{"formula": "YSc₂InN₄", "sg": "P4mm", "xc": "PBE", "elastic modulus C13 [GPa]": 110.3, "elastic modulus C33 [GPa]": 244.1, "elastic modulus C44 [GPa]": 122.7}
{"formula": "ordered Cd₀.₅Zn₀.₅S", "sg": "P4̄m2", "xc": "PBE", "CBM effective mass [m_e]": 0.14}
{"formula": "Ag3Zn", "sg": "Pm-3m", "xc": "TPSS", "remark": "doubtful", "electronic density of states near the Fermi level (within about 0.2 eV) [states/eV per atom]": 0.265, "average vF [10⁵ m/s]": 11.91}
{"formula": "SrZrPt₂Bi₂", "sg": "R3m", "xc": "PET-MAD-S 1.6 (machine-learned potential)", "elastic modulus C44 [GPa]": 28.13}
{"formula": "Ba2TaIrO6", "sg": "P4/mmm", "xc": "r2SCAN", "electronic density of states near the Fermi level (within about 0.2 eV) [states/eV per atom]": 0.137}
{"formula": "Ba2ZrSnO6", "sg": "P4/mmm", "observed": "BaZr0.5Sn0.5O3 (alloy, Pm-3m): band gap = 4.2 eV (UV-vis diffuse reflectance at room temperature)", "xc": "r2SCAN", "theoretical direct gap Eg,dir [eV]": 4.576}
{"formula": "W2Se3S", "sg": "Cm", "case": "-3% biaxial strain in the (100) plane", "xc": "GFN1-xTB (tight binding)", "mean atomic volume [Å³ per atom]": 17.4}
{"formula": "Tl₂SbBi", "sg": "P4/mmm", "case": "-1% uniaxial strain parallel to [001]", "xc": "PBEsol", "electronic density of states near the Fermi level (within about 0.2 eV) [states/eV per atom]": 0.480, "average vF [10⁵ m/s]": 6.527, "energy difference ΔE with respect to the unstrained lattice [meV/atom]": 0.236, "longitudinal stress in uniaxial tension (+) or compression (−) [GPa]": -0.399}
{"formula": "ordered Cd₀.₅Zn₀.₅O", "sg": "P3m1", "xc": "MACE-MPA-0+D3(BJ) (machine-learned potential)", "lowest Γ-point phonon frequency excluding acoustic modes (imaginary reported as negative) [cm-1]": 62.41}
{"formula": "RuIn3", "sg": "P42/mnm", "xc": "PBEsol", "remark": "doubtful: the gap is so narrow that the bands may be inverted", "hole effective mass (harmonic mean over directions) [m_e]": 0.281}
{"formula": "ordered Ta₀.₅Nb₀.₅W₂", "sg": "F4̄3m", "xc": "LDA", "electronic density of states near the Fermi level (within about 0.2 eV) [states/eV per atom]": 1.044}
{"formula": "SnSi₂CGe₂", "sg": "P3m1", "case": "-2% uniaxial strain parallel to [0001]", "xc": "PBEsol", "energy difference ΔE with respect to the unstrained lattice [meV/atom]": 4.621, "longitudinal stress in uniaxial tension (+) or compression (−) [GPa]": -3.776}
{"formula": "YScTa2Ga4As4", "sg": "C222", "xc": "MACE-MPA-0 (machine-learned potential)", "mean atomic volume [Å³ per atom]": 17.1}
{"formula": "ordered Mg₀.₃₇₅Cd₀.₃₇₅Zn₀.₂₅S", "sg": "C2/m", "case": "P = 6 GPa", "xc": "PBE", "theoretical direct gap Eg,dir [eV]": 1.070}
{"formula": "orthorhombic CuSe", "case": "[001] axis strained by +2.25%, remaining dimensions unchanged", "xc": "PET-MAD-S 1.6 (machine-learned potential)", "energy difference ΔE with respect to the unstrained lattice [meV/atom]": 3.266, "longitudinal stress in uniaxial tension (+) or compression (−) [GPa]": 2.288}
{"formula": "ordered Sn₀.₇₅Ge₀.₂₅O₂", "sg": "Immm", "xc": "PBE", "ρ_calc [g cm⁻³]": 6.473, "⟨dNN⟩ [Å]": 1.992}
{"formula": "In2Ga2AlN5", "sg": "Imm2", "case": "-1% biaxial strain in the (001) plane", "xc": "PBEsol", "a [Å]": 3.250, "cell parameter along the b axis [Å]": 16.29, "cell length c [Å]": 4.743, "ρ_calc [g cm⁻³]": 6.164, "⟨dNN⟩ [Å]": 1.962, "minimum first-shell coordination distance d_min of Al [Å]": 1.888}
{"formula": "Ga5AlAs6", "sg": "R3", "xc": "GFN1-xTB (tight binding)", "elastic modulus C44 [GPa]": 23.07}
{"formula": "GeNb₃C₃Sn", "sg": "Pmm2", "xc": "LDA", "remark": "doubtful: it includes the strain energy of another functional's geometry", "ΔEf [eV per atom]": 0.49}
{"formula": "YRuBi", "sg": "F4̄3m", "xc": "HSEsol", "theoretical electronic band gap [eV]": 0.00}
{"formula": "rock-salt ZrC", "sg": "Fm3̄m", "observed": "shear modulus = 172 GPa (single crystal, 298 K, carbon-deficient, C/Zr 0.94-0.89), Young's modulus = 400 GPa (B1), C11 = 472 GPa (cubic, single crystal, 298 K), C12 = 98.7 GPa (cubic, single crystal, 298 K), C44 = 160 GPa (rock salt (B1)), Poisson's ratio = 0.2", "xc": "MACE-MPA-0 (machine-learned potential)", "G_VRH [GPa]": 187.9, "VRH-averaged elastic modulus E [GPa]": 459.8, "elastic modulus C11 [GPa]": 528.4, "elastic modulus C12 [GPa]": 151.6, "elastic modulus C44 [GPa]": 187.5, "Poisson's ratio (Voigt–Reuss–Hill average)": 0.224}
{"formula": "HfTaSi", "sg": "Pnma", "xc": "PBEsol", "electronic density of states near the Fermi level (within about 0.4 eV) [states/eV per atom]": 0.504}
{"formula": "thiospinel FeCo₂S₄", "xc": "RPBE", "ΔEf [eV per atom]": -0.36}
{"formula": "PTaO₄", "sg": "Cmmm", "case": "constrained to the AsTaO₄ lattice", "xc": "HSE06", "theoretical electronic band gap [eV]": 1.41}
{"formula": "ordered Cd₀.₅Mg₀.₅Te", "sg": "P3m1", "xc": "PET-OMat-S (machine-learned potential)", "mean atomic volume [Å³ per atom]": 35.4}
{"formula": "AgBiO₂", "sg": "R3̄m", "xc": "PBEsol", "ΔEf [eV per atom]": -0.60}
{"formula": "FeNi₃Si₄", "sg": "R3", "xc": "SevenNet-l3i5 (machine-learned potential)", "elastic modulus C44 [GPa]": 52.38}
{"formula": "TiGeO₄", "sg": "Pmmm", "xc": "PBE", "CBM effective mass [m_e]": 0.47}
{"formula": "ordered BaZr₀.₅Ti₀.₅O₃", "sg": "Fm3̄m", "case": "Fm-3m starting geometry", "xc": "r2SCAN", "remark": "doubtful: it includes the strain energy of another functional's geometry", "ΔEf [eV per atom]": -3.48}
{"formula": "ZrSi₂O₆", "sg": "C222", "case": "constrained to the GeSi₂O₆ lattice", "xc": "HSE06@PBE", "theoretical electronic band gap [eV]": 6.20}
{"formula": "PbSnSTe", "sg": "C2/m", "xc": "PBE", "minimum first-shell coordination distance d_min of Sn [Å]": 2.905, "largest Sn–ligand distance in the first coordination shell [Å]": 3.223}
{"formula": "Zr2CoRuNi2Si4", "sg": "C222", "xc": "PET-OMat-S (machine-learned potential)", "remark": "without LO-TO splitting", "highest optical phonon frequency at Γ [cm-1]": 481}